Calculated properties

## BaSrHfZrO₆ (P2/m), at a pressure of 2 GPa
LDA results
calculated smallest direct gap: 3.453 eV

## tetragonal PbTiO3 (P4mm), +1% biaxial strain in the (001) plane
B3LYP results
calculated smallest direct gap: 3.590 eV

## GeSi2N4 (P21/m), +0.5% biaxial strain in the (100) plane
PBE0@PBE results
calculated smallest direct gap: 5.817 eV

## GaAlN₂ (P3m1), under biaxial strain of -1.6% in the (11-20) plane
PBE0@PBE results
calculated smallest direct gap: 4.698 eV

## HfGeO₄ (Cmmm)
GW (G0W0 from LDA) results
calculated smallest direct gap: 3.334 eV

## Ga₄Al₂P₅As (Cm), under biaxial strain of +1% in the (001) plane
GW (G0W0 from PBE) results
calculated smallest direct gap: 2.061 eV

## MgZn₅O₆ (R3)
PBE0@PBE results
calculated smallest direct gap: 3.718 eV

## Zn₄CdS₅ (I-4m2)
HSE06 results
calculated smallest direct gap: 3.067 eV
experiment: Zn4CdS5 (alloy, F-43m): band gap 3.25 eV (film, 190 nm, optical absorption)

## K₂SeBr₆ (Fm-3m)
PBE results
calculated smallest direct gap: 1.967 eV

## cubic TiO₂ (Fm-3m)
MS2 results
calculated smallest direct gap: 2.289 eV
experiment: TiO2 (anatase, I41/amd): smallest direct gap 3.5 eV

## In5GaN6 (P3m1)
HSE06 results
calculated smallest direct gap: 0.874 eV

## Ge₃HfSn₂O₉ (P4mm)
LDA results
calculated smallest direct gap: 2.132 eV

## WMoS₄ (Cm), under biaxial strain of -2.4% in the (100) plane
GFN1-xTB (tight binding) results
calculated smallest direct gap: 1.818 eV
experiment: unstrained WMoS4 (alloy, P63/mmc): smallest direct gap 1.85 eV (photoluminescence)

## In₂Ga₂SSe₃ (P3m1), -3% axial strain in the [11-20] direction
PBE+D3(BJ) results
calculated smallest direct gap: 0.628 eV

## rock-salt BaTe (Fm-3m)
GW (G0W0 from PBE) results
calculated smallest direct gap: 2.941 eV

## ZrSnGeSi3N8 (R3m)
LDA results
calculated smallest direct gap: 0.967 eV

## HgSnS2, sheet
HSE06 results
calculated smallest direct gap: 1.092 eV

## Nb₃SeI₇ (P6₃mc), at a pressure of 2 GPa
B3LYP results
calculated smallest direct gap: 1.698 eV

## BiSbSeTe₂ (R3m), under biaxial strain of +3.6% in the (0001) plane
PBE0@PBE results
remark: doubtful: the step to a band edge, which was taken from another method's bands, may not hold here
calculated smallest direct gap: 0.281 eV

## CdZnSSe (Pmm2), using the PbZnSSe cell parameters
HSEsol results
calculated smallest direct gap: 1.225 eV
experiment: Cd0.5Zn0.5S0.5Se0.5 (wurtzite, P63mc): band gap 2.45 eV (film, 300 K, optical transmission)

## beta-BiI (C2/m)
LDA results
calculated smallest direct gap: 0.478 eV
experiment: band gap 0.14 eV (ARPES on cleaved)

## Zr₂N₂O (P2₁/m), P-1 starting geometry
HSE06+D3(BJ)-ATM results
calculated smallest direct gap: 2.530 eV

## ZnBi₂SnO₆ (R3), +0.5% axial strain in the [11-20] direction
LDA results
calculated smallest direct gap: 3.193 eV

## rock-salt CsF (Fm-3m)
HSE06@PBE results
calculated smallest direct gap: 7.588 eV

## alpha-cristobalite SiO₂ (P4₃2₁2), at a pressure of 5 GPa
LDA results
calculated smallest direct gap: 5.558 eV
experiment: SiO2 (P42/mnm) at ambient pressure: optical gap 8.75 eV (single crystal, 290 K, optical absorption threshold)

## Cs₂O₆IBr (Cm), under biaxial strain of -2% in the (001) plane
PBE results
calculated smallest direct gap: 2.991 eV

## anatase-type SnO₂, +1% axial strain in the [001] direction
PBE0@PBE results
calculated smallest direct gap: 4.635 eV
experiment: unstrained SnO2 (P42/mnm): band gap 3.6 eV (bulk)

## VReS4, sheet, on the lattice of WReS4
LDA (VWN) results
calculated smallest direct gap: 1.183 eV

## GeSi3 (P-4m2)
HSE06 results
calculated smallest direct gap: 1.283 eV

## Cs2PtCl6 (Fm-3m)
PBE results
calculated smallest direct gap: 2.020 eV
experiment: optical gap 2.16 eV (powder)

## NaLiSiH₆ (F-43m), +0.5% axial strain in the [111] direction
HSE06@PBE results
calculated smallest direct gap: 2.903 eV

## WMoS2Se2 (P-6m2)
HSE06 results
calculated smallest direct gap: 1.610 eV
experiment: WMoS2Se2 (alloy, P63/mmc): optical gap 1.74 eV (nanostructure, UV-Vis absorbance)